- Ge in Al36Ga12N48: HSE (32% exact exchange) energy referenced to the fully relaxed bulk binaries 8 meV per cation
- NiMgAs (210) surface (Pnma): PET-MAD, on a structure that it relaxed and DFT didn't E_ads(Cl) (MLIP relaxation and energy) -1.46 eV
- AuLaBa (Cmcm): DFT (PBE) magnetization M 0.0 μB per atom
- ZrCaCsF7 (Cmcm): PBE0 magnetization M 0.0 μB per atom
- Pt2LaBa (Pmmn): DFT (r2SCAN) magnetization M 0.0 μB per atom
- Bi2Pd6As (P-62m): DFT (r2SCAN) formation enthalpy -0.3 eV per atom
- 4H-SiC, doped with 10^19.95 cm⁻³ Al, grown at 1800 °C with anion share 1 and 10^−1 bar of hydrogen: VASP (PBEsol with hybrid band edges) (remark: hydrogen from H2 or its compound with the anion, whichever gives it the lower chemical potential) log10 of the free hole concentration p in cm⁻³ 17.48, acceptor binding energy 0.354 eV, log10 of the number of compensating elementary charges per cm³ 17.58, dopant supersaturation 0.0930 eV
- SrSiF6 (R-3m): an estimate of Eu²⁺'s light (r2SCAN+U ΔSCF and a learned potential's force constants) estimated Eu²⁺ emission bandwidth at 300 K 213 meV
- SnCoY (Pnma): DFT (r2SCAN) crystallographic density D_x 7.00 g cm⁻³, energy relative to the most stable decomposition products 66 meV/atom, cohesive energy 4.54 eV per atom, total DOS at the Fermi energy 0.53 per eV per atom
- CaSrSiSe2S2 (Pnma): DFT (r2SCAN) cell volume per atom 28 Å³ per atom
- Li2WO4 (I-42d): DFT (r2SCAN) cell volume per atom 13 Å³ per atom; vs experiment: Li2WO4 (C2/c): volume 10.36 Å³/atom (diffraction)
- ScPt3Ge (P4mm): DFT (r2SCAN) formation enthalpy -0.9 eV per atom
- NpPo2 (P4/nmm): DFT (r2SCAN) crystallographic density D_x 10.75 g cm⁻³, energy relative to the most stable decomposition products -3 meV/atom, cohesive energy 3.87 eV per atom, total DOS at the Fermi energy 0.20 per eV per atom
- ThTeClF (P21/m): r2SCAN+D4 cell volume per atom 25 Å³ per atom
- pyrochlore Y2Ge2O7 (Fd-3m): DFT (r2SCAN) cell volume per atom 11 Å³ per atom; vs experiment: Y2Ge2O7 (P43212): volume 13.01 Å³/atom (295 K, diffraction)
- ZrTi4Te4 (I4/m): DFT (LDA) formation enthalpy -0.8 eV per atom
- ThPoO4 (P4/mmm): DFT (r2SCAN) calculated smallest valence-to-conduction band separation at the same k-point 2.38 eV
- F|Si1Ge2Si1|NC at −2% strain with 10.5×10¹² holes per cm²: Quantum ESPRESSO (PBE, charged gate) ΔE_g (Stark) -35 meV, gate bias -2.39 V, capacitance-equivalent SiO₂ thickness 1.89 nm
- Au8Mg (0001) surface (P-31m): DFT (r2SCAN) vacuum work function 5.0 eV
- GaScO3 (R-3): DFT (r2SCAN) formation enthalpy -2.9 eV per atom
- Al3Ni2Co (P-3m1): DFT (r2SCAN) magnetization M 0.0 μB per atom
- Cu3Au-type Cu3Pt: r2SCAN+rVV10 crystallographic density D_x 12.97 g cm⁻³, energy relative to the most stable decomposition products -21 meV/atom, cohesive energy 4.78 eV per atom, total DOS at the Fermi energy 0.40 per eV per atom
- Rh2YSb (Fm-3m): DFT (r2SCAN) formation enthalpy -0.7 eV per atom
- AlOBr (Pmmn): r2SCAN+rVV10 crystallographic density D_x 4.16 g cm⁻³, energy relative to the most stable decomposition products 51 meV/atom, cohesive energy 5.06 eV per atom